DFT results

Within r²SCAN, wurtzite AlN (space group P63mc, No. 186) (under biaxial strain of +1.5% in the (0001) plane) is found to have a volume of 10.6 Å³/atom. Experimentally, unstrained AlN (P63mc) has a volume of 10.43 Å³/atom (diffraction).
Within PBEsol, YHf2B6 (space group R-3m) is found to have a volume of 10.4 Å³/atom.